Computed values

Q: What does r2SCAN give for cubic Mn₃GeB (No. 221)?
A: The largest local moment is 3.25 μB, the μ_0M_s is 1.79 T, the magnitude of the spin polarisation P at the Fermi energy is 6 % and the min(E_non-FM) − EFM is 93 meV per magnetic atom.

Q: What does r²SCAN+U+rVV10 give for LaVF7 (P-1) (remark: the magnetic order is undecided)?
A: The largest local moment is 0.78 μB, the μ_0M_s is 0.10 T and the min(E_non-FM) − EFM is 0.0 meV per magnetic atom.

Q: What does r2SCAN give for cubic Co₃Zn (No. 225)?
A: The largest local moment is 2.20 μB, the μ_0M_s is 1.34 T, the magnitude of the spin polarisation P at the Fermi energy is 38 % and the min(E_non-FM) − EFM is 85 meV per magnetic atom.

In experiments on Cu2GeO4 (I41/amd), the ordered moment is 0.89 μB (for Cu, 2 K, neutron powder diffraction).
Q: What does r²SCAN+U give for tetragonal spinel Cu₂GeO₄?
A: The largest local moment is 0.71 μB, the μ_0M_s is 0.00 T and the min(E_non-FM) − EFM is -13 meV per magnetic atom.

Q: What does r²SCAN+U give for ZnSc2CrO6 (P21/c)?
A: The largest local moment is 1.66 μB, the μ_0M_s is 0.00 T and the min(E_non-FM) − EFM is -24 meV per magnetic atom.

Task: estimate the r2SCAN result for triclinic Ba₂LuO₅ (No. 2) (remark: the magnetic order is undecided).
Answer: largest local moment 0.30 μB, μ_0M_s 0.00 T and min(E_non-FM) − EFM -1 meV per magnetic atom

Q: What does r²SCAN+U give for rhombohedral CaTiO₂ (No. 166)?
A: The largest local moment is 1.25 μB, the μ_0M_s is 0.00 T and the min(E_non-FM) − EFM is -143 meV per magnetic atom.

Task: estimate the r2SCAN result for orthorhombic CoOF (cobalt oxyfluoride) (No. 31).
Answer: largest local moment 2.61 μB, μ_0M_s 0.00 T and min(E_non-FM) − EFM -188.4 meV per magnetic atom

Q: What does r²SCAN+rVV10 give for monoclinic FeTa₂Te₆ (No. 12)?
A: The largest local moment is 2.46 μB, the μ_0M_s is 0.09 T, the magnitude of the spin polarisation P at the Fermi energy is 7 % and the min(E_non-FM) − EFM is 4 meV per magnetic atom.

Q: What does r²SCAN+rVV10 give for FeGeS2 (P21/m)?
A: The largest local moment is 3.03 μB, the μ_0M_s is 0.00 T and the min(E_non-FM) − EFM is -216 meV per magnetic atom.

Q: What does r2SCAN give for tetragonal TiCrMnC (No. 129) (remark: the magnetic order is undecided)?
A: The largest local moment is 3.65 μB, the μ_0M_s is 0.00 T and the magnitude of the spin polarisation P at the Fermi energy is 0.00 %.

Q: What does r2SCAN give for orthorhombic SrRuO₄ (No. 57)?
A: The largest local moment is 0.84 μB, the μ_0M_s is 0.00 T, the magnitude of the spin polarisation P at the Fermi energy is 0.00 % and the min(E_non-FM) − EFM is -31 meV per magnetic atom.

Task: estimate the r2SCAN result for orthorhombic Nd₂Fe₃CoSi₄ (No. 21) (remark: 4f moments left out; the magnetic order is undecided).
Answer: largest local moment 2.41 μB, μ_0M_s 0.04 T, magnitude of the spin polarisation P at the Fermi energy 10 % and min(E_non-FM) − EFM -45 meV per magnetic atom

Task: estimate the r²SCAN+U result for orthorhombic HfWO₄ (No. 26) (remark: the magnetic order is undecided).
Answer: largest local moment 0.96 μB, μ_0M_s 0.29 T and min(E_non-FM) − EFM 0.0 meV per magnetic atom

Q: What does r²SCAN+U give for orthorhombic CoGaNbO₆ (No. 30)?
A: The largest local moment is 0.39 μB, the μ_0M_s is 0.13 T, the magnitude of the spin polarisation P at the Fermi energy is 100 % and the min(E_non-FM) − EFM is 59.2 meV per magnetic atom.

Task: estimate the r²SCAN+U result for SrLa2CoO6 (C2/m) (remark: the magnetic order is undecided).
Answer: largest local moment 2.59 μB, μ_0M_s 0.00 T, magnitude of the spin polarisation P at the Fermi energy 0.00 % and min(E_non-FM) − EFM -3 meV per magnetic atom